Simulation summary

* Fe2MnNi3B6 [Amm2]: SevenNet-0 (machine-learned potential) average volume per atom 8 A^3/atom
* trigonal Ge₃Si [P3m1], +1.5% biaxial strain in the (0001) plane: DFT-LDA (remark: doubtful: the gap is so narrow that the bands may be crossed or inverted) calculated smallest direct gap 0.110 eV
* Mg2ZnO3 [P-3m1], +1.2% biaxial strain in the (0001) plane: DFT (PBEsol) average volume per atom 10 A^3/atom
* HfZr3Si4 [Pmma]: DFT-LDA ρ 6.865 g/cm3, mean nearest-neighbour (NN) spacing 2.712 Å, unit cell dimension a 3.849 Å, lattice constant b 7.665 Å, c 9.258 Å, avg. NN distance at the Zr site (12 neighbors) 2.914 Å
* tetragonal molybdenum diarsenide (MoAs₂) [I4/mmm]: PBE+D3(BJ) average volume per atom 16 A^3/atom [observed: MoAs2 (C2): volume = 16.77 Å³/atom (diffraction)]
* cubic Na₂VNbO₆ [Fm-3m]: DFT (PBEsol) lowest zone-center optical phonon frequency (negative if imaginary) -318.3 cm-1, birefringence Δn (n_e − n_o) 0.000
* trigonal MgCd₂S₂Se [P3m1]: GW (G0W0@PBE) calculated VBM–CBM gap 1.9 eV
* orthorhombic PbSnSSe [Amm2], +1.6% uniaxial strain along [100], other dimensions held: r2SCAN+rVV10 (remark: doubtful) electron effective mass 0.23 m0
* monoclinic AuCu₃Sn₄ [P2/m]: revTPSS calculated VBM–CBM gap 0.0 eV
* hexagonal Ga₂TeSe [P-6m2], -3% uniaxial strain along [1-100]: HSE06@PBE calculated smallest direct gap 0.935 eV [observed: GaTe0.5Se0.5 (alloy, monoclinic, C2/m): band gap = 1.8 eV (nanostructure, photoluminescence)]
* orthorhombic Na₃VP₂Cl₂ [Fmm2]: PET-OMat-S (machine-learned potential) average volume per atom 29 A^3/atom
* FeSb [P63/mmc]: DFT-LDA (remark: doubtful: the average over energy may be far from the value at the Fermi level itself, and can even change the other way) mean density of states in a window of roughly ±0.4 eV centred on E_F 1.289 states/eV per atom
* CsAgO [I4/mmm], -1% biaxial strain in the (001) plane: PET-MAD-S 1.6 (machine-learned potential) E_strain 0.770 meV/atom, mean in-plane normal stress in the tension-positive convention -0.466 GPa
* Bi2AlFeO6 [R3], -3% uniaxial strain along [0001]: DFT (PBEsol) (remark: not the ground state) mean lateral strain ε_lat 0.497 %
* monoclinic HfTiSi₂ [P2₁/m], +2% uniaxial strain along [010], other dimensions held: DFT-LDA mean nearest-neighbour (NN) spacing 2.524 Å, d_min(Hf–first shell) 2.621 Å, maximum first-shell Hf–neighbour separation r_max 2.797 Å
* Pb3ZrTi2O9 [P4mm], -0.75% biaxial strain in the (001) plane: DFT (PBE) electron effective mass 0.98 m0